δ′-dititanium nitride (I4$_1$/amd, no. 141)
functional: r2SCAN meta-GGA
cell volume per atom: 13 A^3/atom
experiment: volume = 12.58 Å³/atom (diffraction)